[DFT (PBE)] hexagonal TaNb2Fe9 (P63mc): volume per atom = 13 A^3/atom
[PET-OMat-S (machine-learned potential)] NaTl-type LiGa: volume per atom = 15 A^3/atom [measured: volume = 14.54 Å³/atom (diffraction)]
[DFT (PBEsol)] orthorhombic WMo2Si6 (C222): volume per atom = 13 A^3/atom
[SevenNet-0 (machine-learned potential)] Ta3SnS6 (P63/mcm), +1% biaxial strain in the (11-20) plane: volume per atom = 22 A^3/atom
[DFT (PBE)] rhombohedral Fe3PbSn (R-3m): volume per atom = 17 A^3/atom
[rigid-ion Morse (force field)] orthorhombic ZrO2 (Pca21): volume per atom = 11 A^3/atom [measured: volume = 11.28 Å³/atom (diffraction)]
[CHGNet 0.3.0+D3(BJ) (machine-learned potential)] diamond (C): volume per atom = 6 A^3/atom [measured: volume = 5.67 Å³/atom (diffraction)]
[rVV10] 1T-PdTe2, under 6 GPa pressure: volume per atom = 24 A^3/atom [measured: PdTe2 (P-3m1) at ambient pressure: volume = 23.90 Å³/atom (113 K, diffraction)]
[DFT (PBEsol)] monoclinic Sc2InAlN4 (C2/m), [100] axis strained uniaxially by +0.8%: volume per atom = 11 A^3/atom
[DFT (PBEsol)] tetragonal Ti5CN4 (I4/m): volume per atom = 9 A^3/atom
[DFT (PBE)] orthorhombic AuBiSn2O6 (Pmm2): volume per atom = 14 A^3/atom
[CHGNet 0.3.0 (machine-learned potential)] trigonal Te (P3121), +1% biaxial strain in the (0001) plane (remark: doubtful: it relaxed to a cell whose proportions differ from the given one's by over 8%): volume per atom = 39 A^3/atom [measured: unstrained Te (P3221): volume = 33.77 Å³/atom (diffraction)]
[MACE-MPA-0 (machine-learned potential)] tetragonal BaMnSb2 (I4/mmm), [001] axis strained uniaxially by -1.5%: volume per atom = 31 A^3/atom [measured: unstrained BaMnSb2 (I4/mmm): volume = 31.22 Å³/atom (diffraction)]
[DFT (PBE)] rhombohedral Re5Ni10In4Sb (R-3m): volume per atom = 14 A^3/atom
[DFT (PBE)] rhombohedral In3AlO6 (R3): volume per atom = 12 A^3/atom
[PET-OMat-S (machine-learned potential)] tetragonal Cs2LiInCl4 (P4mm): volume per atom = 37 A^3/atom
[DFT (PBE)] trigonal SnSi4C5 (P3m1): volume per atom = 12 A^3/atom
[DFT (PBE)] α-Si3N4, (0001) plane strained biaxially by -2.25%: volume per atom = 10 A^3/atom [measured: unstrained Si3N4 (P31c): volume = 10.49 Å³/atom (diffraction)]
[RPBE] NaSnP (P63mc): volume per atom = 28 A^3/atom
[PET-OMat-S (machine-learned potential)] cubic V4CN3 (Pm-3m), [001] axis strained uniaxially by -1.2%: volume per atom = 9 A^3/atom
[DFT (PBE)] tetragonal NaSb (P4/mmm): volume per atom = 26 A^3/atom [measured: NaSb (P21/c): volume = 29.80 Å³/atom (diffraction)]
[PET-MAD-S 1.6 (machine-learned potential)] trigonal InAlP2 (P3m1), (11-20) plane strained biaxially by -1%: volume per atom = 23 A^3/atom
[DFT (PBE)] tetragonal Sr2TiMoS6 (I4/m): volume per atom = 21 A^3/atom
[DFT (r2SCAN)] orthorhombic RuPd2Pt3Si3 (Amm2): volume per atom = 14 A^3/atom
[PBE+D3(BJ)] hexagonal Cu2Cd5 (P63/mmc), [0001] axis strained uniaxially by +0.75%: volume per atom = 18 A^3/atom
[SevenNet-0 (machine-learned potential)] 2H-CuAlO2 (P63/mmc), under 10 GPa pressure: volume per atom = 10 A^3/atom [measured: CuAlO2 (P63/mmc) at ambient pressure: volume = 9.99 Å³/atom (diffraction)]
[r2SCAN+D3(BJ)] tetragonal CuGaO2 (I4mm), under 8 GPa pressure: volume per atom = 11 A^3/atom [measured: CuGaO2 (R-3m) at ambient pressure: volume = 11.32 Å³/atom (diffraction)]
[DFT (PBE)] cubic TiWCo4 (F-43m): volume per atom = 12 A^3/atom
[DFT (r2SCAN)] orthorhombic SnO2 (C2221): volume per atom = 23 A^3/atom [measured: SnO2 (P42/mnm): volume = 11.92 Å³/atom (diffraction)]
[PET-OMat-S+D3(BJ) (machine-learned potential)] rhombohedral Ru4Ge3Si (R3): volume per atom = 14 A^3/atom
[DFT (PBE)] tetragonal Al2PSb (P4/mmm), under 6 GPa pressure: volume per atom = 19 A^3/atom
[PET-OMat-S (machine-learned potential)] tetragonal Be12Zr (I4/mmm): volume per atom = 9 A^3/atom